Simulation summary

GGA-PBEsol predicts that Al2NP in R-3m (+0.75% uniaxial strain along [1-100]) has a unit-cell parameter c of 16.58 Å, a density ρ of 3.470 g cm⁻³, a mean NN distance of 2.208 Å, a smallest first-neighbour distance of nitrogen of 2.136 Å, a d_max from N to its first coordination shell of 2.185 Å and a mean lateral strain ε_lat of -0.323 %.

PET-OMAD-S+D3(BJ) (machine-learned potential) predicts that GaBNP in P3m1, No. 156 (at 5 GPa) (remark: without LO-TO splitting) has a highest optical phonon frequency at Γ of 908 1/cm.

GGA-PBE gives Al3P2As in P3m1 (-3.6% uniaxial strain along [0001], other dimensions held) a low-frequency dielectric constant of 10.6.

PET-MAD-S 1.6 (machine-learned potential) predicts that PNbS5 in Pm, No. 6 (remark: doubtful: it relaxed to a cell whose proportions differ from the given one's by over 8%) has a bulk modulus B0 of 11 GPa.

GGA-PBE gives Ta2SrLi2S7 in I4/mmm, No. 139 a density ρ of 4.563 g cm⁻³, a mean NN distance of 2.493 Å, a lattice parameter a of 4.880 Å, a unit-cell parameter c of 21.02 Å and an avg. 1NN shell distance (S site) of 2.453 Å.

r²SCAN gives NiPb2N2 in I4/mmm, No. 139 (at 12 GPa) a mean density of states in a window of roughly ±0.2 eV centred on EF of 0.752 states/eV per atom.

GGA-PBEsol gives rutile GeO2 in P42/mnm (at 5 GPa) a lattice parameter a of 4.388 Å, a unit-cell parameter c of 2.877 Å, a density ρ of 6.274 g cm⁻³, a mean NN distance of 1.878 Å, a smallest first-neighbour distance of oxygen of 1.878 Å and a d_max from O to its first coordination shell of 1.896 Å. Measurements on GeO2 (C4 (rutile) type, P42/mnm) at ambient pressure find a = 4.4, c = 2.87 Å. Measurements on GeO2 (rutile, P42/mnm) at ambient pressure find a density of 6.2777 g/cm³ (298 K, X-ray density).

PBE0 predicts that zinc-blende BP in F-43m (+2.4% biaxial strain in the (110) plane, other dimensions held) has a computed lowest direct band-gap energy E_dir of 4.587 eV. As measured, BP (F-43m) has a smallest direct gap of 4.25 eV (film, photo- and electroreflectance).

PBE+D3 predicts that GaSb in P63mc, No. 186 (on the lattice of InSb) (remark: doubtful: the pseudopotential, basis or grid may have caused an error; without LO-TO splitting) has a highest optical phonon frequency at Γ of 211 1/cm. Measurements on GaSb (F-43m) find a highest zone-centre phonon of 226 cm⁻¹ (by Raman scattering, on a bulk sample).

GW (G0W0@PBE) gives ordered AlP0.5Sb0.5 in R3m, No. 160 a computed lowest direct band-gap energy E_dir of 1.200 eV.

rVV10 gives CdI2 in P42/nmc (on the lattice of HgI2) an elastic tensor component C13 of 14.14 GPa, an elastic tensor component C33 of 19.11 GPa, an elastic tensor component C44 of 8.54 GPa and a Voigt-Reuss-Hill Poisson ratio ν_VRH of 0.338. Experiment gives unstrained CdI2 (CdI2 type, P-3m1) a Poisson's ratio of 0.305 (298 K, Hill average of single-crystal elastic constants, Brillouin scattering).

GGA-PBEsol predicts that InAg5SbO6 in P312, No. 149 has a volume of 13.9 Å³/atom.